Measurements on CuInS2 (I-42d) find a highest zone-centre phonon of 328 cm⁻¹ (infrared spectroscopy). Within r2SCAN, chalcopyrite copper indium sulfide (space group I-42d) (remark: without LO-TO splitting) is found to have a highest-frequency Γ mode without LO–TO splitting of 320 cm⁻¹.
LiMgBN2 (space group I-4m2) was studied in HSE06 (remark: without LO-TO splitting), where its highest-frequency Γ mode without LO–TO splitting equals 1738 cm⁻¹.
As measured, SnWO4 (Pnna) has a highest zone-centre phonon of 778 cm⁻¹ (powder, micro-Raman spectroscopy). Within r2SCAN, SnWO4 (space group I41/a) (remark: without LO-TO splitting) is found to have a highest-frequency Γ mode without LO–TO splitting of 900 cm⁻¹.
Within r2SCAN, cesium bismuth rhenium oxide (Cs2BiReO6) (space group R3m) (remark: without LO-TO splitting) is found to have a highest-frequency Γ mode without LO–TO splitting of 897 cm⁻¹.
Within r²SCAN+rVV10, ZnSO4 (space group Cmcm) (remark: without LO-TO splitting) is found to have a highest-frequency Γ mode without LO–TO splitting of 1238 cm⁻¹.
cesium zinc antimonide (CsZnSb) (space group P63/mmc) was studied in r²SCAN+rVV10 (remark: without LO-TO splitting), where its highest-frequency Γ mode without LO–TO splitting equals 203 cm⁻¹.
Within r²SCAN+rVV10, PbCl2 (space group Fm-3m) (remark: without LO-TO splitting) is found to have a highest-frequency Γ mode without LO–TO splitting of 185 cm⁻¹.
Within r2SCAN, cesium potassium molybdenum sulfide (CsKMo2S6) (space group P1) (remark: without LO-TO splitting) is found to have a highest-frequency Γ mode without LO–TO splitting of 505 cm⁻¹.
Within r2SCAN, rubidium sodium magnesium fluoride (RbNa3Mg4F12) (space group Pmc21) (remark: without LO-TO splitting) is found to have a highest-frequency Γ mode without LO–TO splitting of 588 cm⁻¹.
sodium copper phosphide (Na2CuP) (space group Cmcm) was studied in r2SCAN (remark: without LO-TO splitting), where its highest-frequency Γ mode without LO–TO splitting equals 374 cm⁻¹.
scandium palladium arsenide (ScPdAs) (space group F-43m) was studied in r²SCAN+rVV10 (remark: without LO-TO splitting), where its highest-frequency Γ mode without LO–TO splitting equals 234 cm⁻¹.
pseudowollastonite (calcium metasilicate) (space group C2/c) was studied in r2SCAN (remark: without LO-TO splitting), where its highest-frequency Γ mode without LO–TO splitting equals 1171 cm⁻¹.
Within r2SCAN, Na2ZnCl4 (space group I-42m) (remark: without LO-TO splitting) is found to have a highest-frequency Γ mode without LO–TO splitting of 286 cm⁻¹.
RbIBrCl (space group Cm) was studied in r²SCAN+rVV10 (remark: without LO-TO splitting), where its highest-frequency Γ mode without LO–TO splitting equals 217 cm⁻¹.
LiAl(CN2)2 (space group C2/m) was studied in r2SCAN (remark: without LO-TO splitting), where its highest-frequency Γ mode without LO–TO splitting equals 2173 cm⁻¹.
Within HSE06, ThHgAsP (space group P3m1) (remark: without LO-TO splitting) is found to have a highest-frequency Γ mode without LO–TO splitting of 313 cm⁻¹.